First-principles data

| formula | symmetry | system | theory | remark | result | lab value |
|---|---|---|---|---|---|---|
| SnZr₃O₈ | No. 215 | - | DFT (r2SCAN) | - | B0 224 GPa | - |
| CuDy₂RbSe₄ | No. 63 | - | DFT (r2SCAN) | - | B0 50 GPa | - |
| AlLa₃O₆ | No. 36 | - | G0W0 with the Bethe-Salpeter equation (from r²SCAN) | - | lowest direct exciton energy (G0W0+BSE) 6.33 eV; theoretical excitonic binding energy entering the optical bandgap 0.67 eV | - |
| AlNiHf | No. 189 | - | DFT (r2SCAN) | - | B0 158 GPa | - |
| Al₁₇La₂ | No. 166 | - | DFT (r2SCAN) | - | density ρ 3.50 g/cm^3; E_hull (compound itself excluded from the hull) 23 meV per atom; atomization energy per atom 3.81 eV per atom; D(EF) 0.49 per eV per atom | - |
| SnNiSb₂ | No. 2 | - | DFT (r2SCAN) | - | density ρ 7.33 g/cm^3; E_hull (compound itself excluded from the hull) 4 meV per atom; atomization energy per atom 3.37 eV per atom; D(EF) 0.24 per eV per atom | - |
| ordered CuInSe₁.₅S₀.₅ | No. 5 | - | DD-RSH-CAM with spin-orbit coupling | - | theoretical bandgap 1.2 eV | CuInSe1.5S0.5 (alloy, I-42d): band gap = 1.0 eV (film, spray pyrolysis) |
| PuGa5 | Immm | - | DFT (r2SCAN) | - | maximum on-site magnetic moment 5.07 μ_B; net magnetization 0.58 T; absolute DOS spin polarization at EF 46 %; ferromagnetic stabilization energy relative to the lowest competing magnetic order 37.5 meV per magnetic atom | - |
| V₃CaO₅ | No. 11 | - | r²SCAN+DMFT at 600 K | - | magnetic-ion share of the DMFT DOS at the gap edge where that share is smaller (0 if gapless or if a wide band sets the gap) 79 % | - |
| Co₆ZrGe₆ | No. 191 | (112̄2) slab, no spin | DFT (r2SCAN) | - | γ_surf 1.7 J/m^2 | - |
| Bi₂Ba₅O₂ | No. 123 | - | hybrid DFT (HSE06) | - | theoretical bandgap 0.7 eV | - |
| ilmenite sodium antimonate | No. 148 | - | DFT (r2SCAN) | - | atomic volume 13 Å3/atom | volume = 12.92 Å³/atom (diffraction) |
| Al₂C₃N₆ | No. 167 | - | hybrid DFT (HSE06) | - | theoretical minimum direct band gap 4.21 eV | - |
| η-manganese(II) nitride | - | (110) slab | DFT (r2SCAN) | - | γ_surf 1.0 J/m^2 | - |
| half-Heusler BiIrHf | - | - | r²SCAN+rVV10 | - | density ρ 14.73 g/cm^3; atomization energy per atom 6.31 eV per atom; D(EF) 0.00 per eV per atom | - |
| Mn₅Ba₅O₁₄ | No. 40 | - | DFT (r2SCAN) | - | shear elastic modulus 64 GPa; Young's modulus (Y) 161 GPa | - |
| Ni₅Fe₄ | No. 139 | - | DFT (r2SCAN) | - | heat of formation -0.1 eV per atom | - |
| rhombohedral nickel selenide | - | - | r²SCAN+rVV10 | - | heat of formation -0.3 eV per atom | NiSe (phase not stated): formation enthalpy = -14.1 kcal/mol, or -0.306 eV/atom (298 K) |
| Sn₃Zr₅ | No. 193 | - | DFT (PBEsol) | - | shear elastic modulus 59 GPa; Young's modulus (Y) 150 GPa | - |
| In₂Ba | No. 74 | - | DFT (r2SCAN) | - | B0 35 GPa | - |
| Al₂CS | No. 166 | - | DFT (r2SCAN) | - | density ρ 2.56 g/cm^3; E_hull (compound itself excluded from the hull) -31 meV per atom; atomization energy per atom 5.16 eV per atom | - |
| Pt₄Cu₃CaO₁₂ | No. 204 | (310) slab | DFT (r2SCAN) | may be polar | γ_surf 1.5 J/m^2 | - |
| Al₃RuZr₂ | No. 194 | (112̄0) slab | DFT (r2SCAN) | - | γ_surf 1.9 J/m^2 | - |
| RhMn₃As₄ | No. 10 | (011) slab | DFT (r2SCAN) | - | γ_surf 0.9 J/m^2 | - |